DFT results

Ni₃PtSi₄ (#6), -1.2% uniaxial strain parallel to [001] / PET-OMAD-S (machine-learned potential) / mean atomic volume: 12.6 A^3/atom
Ti₃Nb₃Al₂C₄ (#164), under biaxial strain of -1.5% in the (101̄0) plane / PBE / mean atomic volume: 12.9 A^3/atom
simple cubic elemental silicon / LDA / mean atomic volume: 15.8 A^3/atom [measured: Si (Fd-3m): volume 20.02 Å³/atom (298 K, diffraction)]
hafnium(IV) telluride (HfTe₂) (#227) / PBEsol / mean atomic volume: 29.6 A^3/atom
high quartz (silicon(IV) oxide), -0.5% uniaxial strain parallel to [112̄0] / r2SCAN / mean atomic volume: 13.6 A^3/atom [measured: unstrained SiO2 (P6222): volume 13.23 Å³/atom (diffraction)]
Sc₃AlO₆ (#8), +1.6% uniaxial strain parallel to [010] / rigid-ion Morse (force field) / mean atomic volume: 11.5 A^3/atom
GeSi₂O₆ (#5), under biaxial strain of +0.5% in the (010) plane / PET-OMat-S+D3(BJ) (machine-learned potential) / mean atomic volume: 13.1 A^3/atom
gold (Au) (#225) / SCAN / mean atomic volume: 17.4 A^3/atom [measured: volume 16.96 Å³/atom (diffraction)]
Mo4SSe5Te2 (Pm), -2.25% uniaxial strain along [010] / PBE+D3(BJ) / mean atomic volume: 20.1 A^3/atom
Ge₃Si₃N₈ (#5), under biaxial strain of -1% in the (010) plane / PBEsol / mean atomic volume: 10.3 A^3/atom
PdAu₄Cu₃Sn₄ (#12), +0.8% uniaxial strain parallel to [010] / PBE / mean atomic volume: 19.0 A^3/atom
InAl₂ (#139) / PBEsol / mean atomic volume: 19.4 A^3/atom